Calculated properties

Within PET-OMat-S (machine-learned potential), orthorhombic FeCo$_{2}$B$_{4}$ (Immm) is found to have a mean atomic volume of 8 Å³/atom. Within PBE0, MgZn3Cd2S2Se4 (Cm) is found to have a calculated bandgap of 2.8 eV. triclinic C$_{10}$H$_{6}$Te$_{2}$ (P$\bar{1}$) was studied in HSE06+D3, where its mean atomic volume equals 13 Å³/atom. Measurements on C10H6Te2 (P-1) find a volume of 13.11 Å³/atom (298 K, diffraction). triclinic ordered GeSe$_{0.25}$S$_{0.75}$ (P1) was studied in PET-OMat-S (machine-learned potential) (remark: doubtful: it includes the strain energy of another functional's geometry), where its enthalpy of formation equals -0.2 eV/atom. Within PBEsol0, orthorhombic ordered In$_{0.2}$Ga$_{0.8}$P$_{0.6}$Sb$_{0.4}$ (Imm2) (uniaxially strained by +1.6% along [001], zero transverse strain) is found to have a calculated lowest direct bandgap of 1.229 eV. Mg4SnTe5 (Imm2) was studied in r²SCAN, where its enthalpy of formation equals -0.8 eV/atom. Within HSE06, CsKTeSe (P3m1) (on the lattice of CsRbTeSe) is found to have an electron effective mass of 0.34 mₑ. hexagonal La$_{3}$Ag$_{3}$Si$_{2}$Ge (P$\bar{6}$2m) was studied in HSE06, where its calculated bandgap equals 0.0 eV.